r2SCAN+SOC run on Zr2TiRh9 intermetallic [P-3m1] finished: formation enthalpy = -0.7 eV per atom
r2SCAN run on ordered ZrIn0.5Al0.5 [P4/mmm], (100) plane strained biaxially by -0.5% finished: DOS near EF (about ±0.2 eV) = 0.629 states/eV per atom, average vF = 4.254 10⁵ m/s, strain energy per atom = 0.707 meV atom⁻¹, average in-plane stress (tensile positive) = -1.059 GPa
PBEsol run on In2AlAsSb2 [I-4m2], +1.5% biaxial strain in the (001) plane (remark: without LO-TO splitting) finished: highest-frequency Γ mode without LO–TO splitting = 308 1/cm
HSE06 run on chalcopyrite MgSiN2 [I-42d] finished: formation enthalpy = -1.2 eV per atom
SevenNet-l3i5 (machine-learned potential) run on niobium vanadium carbide (NbV2C) [Cmcm] (remark: without LO-TO splitting) finished: highest-frequency Γ mode without LO–TO splitting = 520 1/cm
r2SCAN run on Cu2InMnSe4 [I-42m] finished: V/N = 23 Å^3/atom
PBEsol run on Au2AgGa intermetallic [I4/mmm], using the Pt2AgGa cell parameters (remark: doubtful) finished: average vF = 11.51 10⁵ m/s
HSE06 run on AlB2-type TiB2 [P6/mmm], +1.2% biaxial strain in the (10-10) plane (remark: without LO-TO splitting) finished: highest-frequency Γ mode without LO–TO splitting = 922 1/cm
PBEsol run on BeCdSSe [Pmc2_1] finished: static dielectric constant ε0 = 9
HISS run on L12 TaIr3, at 4 gigapascals finished: V/N = 14 Å^3/atom; vs lab value: TaIr3 (Pm-3m) at ambient pressure: volume 14.67 Å³/atom (diffraction)
SOGGA11 run on Pd2Co3In3 intermetallic [P-62m] finished: DOS near EF (about ±0.2 eV) = 1.165 states/eV per atom, spin polarisation near the Fermi level = -68.53 %, largest local spin magnetic moment μ_spin = 1.383 μB
HSE12+SOC run on gallium yttrium nitride (Ga2Y3N5) [R3m] finished: calculated energy gap = 2.4 eV
PET-OMat-S (machine-learned potential) run on In4Al2NSbAs4 [Pm] finished: bulk modulus K = 55 GPa
LDA run on sodium indium selenide (NaInSe2) [R3m] finished: formation enthalpy = -0.8 eV per atom
SCAN run on delta-gallium monoselenide [P6_3mc] finished: calculated energy gap = 1.4 eV; vs lab value: GaSe (P63mc): band gap 3.0 eV (film, 2 layers, 77 K, scanning tunnelling spectroscopy)
r2SCAN run on rubidium silver niobium oxide (Rb2AgNbO4) [I-42m] finished: electron effective mass = 0.59 m₀
r2SCAN+SOC run on Ca2Cu3Ga intermetallic [Cm] (remark: doubtful: it includes the strain energy of another functional's geometry) finished: formation enthalpy = -0.2 eV per atom
HSE06 run on Hf2Pt2ZnHg [C2/m], -0.8% biaxial strain in the (001) plane finished: calculated energy gap = 0.0 eV
PBEsol run on Zr3GeO8 [I-42m], (110) plane strained biaxially by -1% finished: strain energy per atom = 2.441 meV atom⁻¹, average in-plane stress (tensile positive) = -3.644 GPa
r2SCAN+SOC run on Ta5Nb intermetallic [Cmmm] finished: DOS near EF (about ±0.2 eV) = 1.318 states/eV per atom
HLE17 run on Ca2AlGeP [P2_1/m] finished: electron effective mass = 0.32 m₀
PET-OMAD-S (machine-learned potential) run on BeAg2GeS4 [I-42m] (remark: without LO-TO splitting) finished: highest-frequency Γ mode without LO–TO splitting = 550 1/cm
LDA run on magnesium lead selenide (Mg2PbSe4) [I-42m] finished: V/N = 27 Å^3/atom
HSE06+BSE run on rubidium copper chloride (RbCuCl2) [C2/m] finished: Eb (lowest direct exciton) = 2.658 eV, spectral position of the lowest-energy bright exciton = 3.680 eV
r2SCAN+rVV10 run on α-molybdenum(IV) telluride, uniaxial strain ε = -1.5% along [1-100] finished: mean lateral strain ε_lat = 0.338 %
r2SCAN run on Ta2SbAsO10 [P-4] finished: orientationally averaged electronic relative permittivity εr,∞ = 4.223, isotropically averaged refractive index n(λ → ∞) = 2.055
PBEsol run on Al2BP3 [I-4m2] (remark: without LO-TO splitting) finished: highest-frequency Γ mode without LO–TO splitting = 639 1/cm
PBEsol run on Mg5Y intermetallic [P4/mmm] finished: V/N = 24 Å^3/atom
HISS run on SrCaY2Au4Zn4 [C2/m] finished: V/N = 23 Å^3/atom
PET-MAD-S 1.6 (machine-learned potential) run on L12 ZrRh3 [Pm-3m], +1.2% biaxial strain in the (111) plane finished: V/N = 15 Å^3/atom; vs lab value: unstrained ZrRh3 (Pm-3m): volume 14.68 Å³/atom (diffraction)
PBEsol+DMFT run on ordered FeTaTe0.5Se2.5 [Pm] (remark: not the ground state) finished: calculated energy gap = 0.0 eV
HSE06 run on V4SnN2O [P-6m2], on the lattice of Ti4SnN2O finished: calculated energy gap = 0.0 eV